Simulation summary

| crystal | space group | case | expt. | theory | remark | result |
|---|---|---|---|---|---|---|
| IrNiGe2 | Pmc21 | - | - | r2SCAN | - | near-Fermi-level density of states (DOS, window half-width ≈ 0.2 eV) 0.278 states/eV per atom |
| GaB2P3 | Cmc21 | under biaxial strain of +2.4% in the (100) plane | - | HSE06@PBE | - | calculated lowest direct band-gap energy E_dir 1.452 eV |
| KLiTa2O6 | R3 | - | - | PBEsol | - | cell volume per atom 12.3 Å3/atom |
| YScTa2Ga4As4 | C222 | -1% uniaxial strain along [100] | - | PBEsol | - | distance from Y to its farthest first-shell neighbor 3.403 Å; mean transverse normal strain 0.140 % |
| SiC | Pmm2 | -1.2% biaxial strain in the (010) plane | - | PBE | - | near-Fermi-level density of states (DOS, window half-width ≈ 0.2 eV) 0.150 states/eV per atom; ⟨σ∥⟩ (tension positive) -4.928 GPa |
| HfZrO4 | P21/c | - | - | r2SCAN | doubtful: it includes the strain energy of another functional's geometry | energy difference ΔE with respect to the P-4m2 phase 8.23 meV/atom |
| TaNbN2 | P-6m2 | - | - | LDA | doubtful | near-Fermi-level density of states (DOS, window half-width ≈ 0.2 eV) 0.077 states/eV per atom |
| orthorhombic calcium bromide | - | - | volume 32.74 Å³/atom (diffraction) | PBEsol | - | cell volume per atom 31.9 Å3/atom |
| HfWSe4 | - | isolated sheet | - | r2SCAN | - | near-Fermi-level density of states (DOS, window half-width ≈ 0.2 eV) 0.506 states/eV per atom |
| MoSTe | - | isolated sheet, uniaxial Δa/a0 = +2% at fixed transverse dimensions, with a the shortest lattice vector | - | LDA (VWN) | - | electron effective mass 0.61 m_e |
| OsPAs | Pmn21 | under 2 GPa | - | PBE | - | lowest zone-centre optic mode frequency (negative when imaginary) 136.6 1/cm |
| TaNbP2 | Imm2 | - | - | PET-MAD-S 1.6 (machine-learned potential) | without LO-TO splitting | top zone-centre optical mode 367 1/cm |
| TiFeCl6 | R3 | - | - | optB88-vdW | - | total magnetic moment per atom 0.50 μ_B/atom |
| ZrTiN2 | P4/mmm | - | - | MACE-MPA-0 (machine-learned potential) | - | lowest zone-centre optic mode frequency (negative when imaginary) 143.7 1/cm |
| SiSn | I-4m2 | - | - | vdW-DF-cx | - | near-Fermi-level density of states (DOS, window half-width ≈ 0.2 eV) 0.393 states/eV per atom; mean carrier speed at the Fermi energy 12.69 10⁵ m/s |
| K4ZnP2 | R-3m | - | - | HSE06@PBE | - | calculated lowest direct band-gap energy E_dir 1.618 eV |
| TiSi3O8 | C2/m | - | - | GLLB-SC | - | directional harmonic mean hole mass ⟨1/mh*⟩⁻¹ 1.752 m_e |
| Sr3O2Se | P-3m1 | fixed Sr3O2S cell | - | PBEsol | - | calculated bandgap energy 1.40 eV |
| TaHf2Si3C6 | P3m1 | - | - | PET-MAD-S 1.6 (machine-learned potential) | without LO-TO splitting | top zone-centre optical mode 851 1/cm |
| TbWFe11 | Imm2 | - | - | PBE | - | unit cell dimension a 4.685 Å; b 8.439 Å; unit-cell parameter c 8.537 Å |
| cubic lanthanum aluminate | Pm-3m | +2% equibiaxial strain in (111), other strain components zero | - | PBE | - | total energy per atom referenced to zero strain 12.39 meV/atom; ⟨σ∥⟩ (tension positive) 8.779 GPa |
| TiMoCr2C2 | P4mm | - | - | SevenNet-0 (machine-learned potential) | - | arithmetic mean of the Voigt and Reuss shear moduli 65.04 GPa; Hill-averaged Young's modulus 182.0 GPa; single-crystal elastic constant C11 398.2 GPa; single-crystal elastic constant C12 311.9 GPa; single-crystal elastic constant C13 218.5 GPa; single-crystal elastic constant C33 417.8 GPa |
| Al3CoN | R3m | - | - | LDA | - | near-Fermi-level density of states (DOS, window half-width ≈ 0.2 eV) 0.738 states/eV per atom; maximum spin magnetic moment on a single atom 0.002 μB |
| Cu2InAlO4 | P-3m1 | - | - | PBE | doubtful | static dielectric constant ε0 9.9 |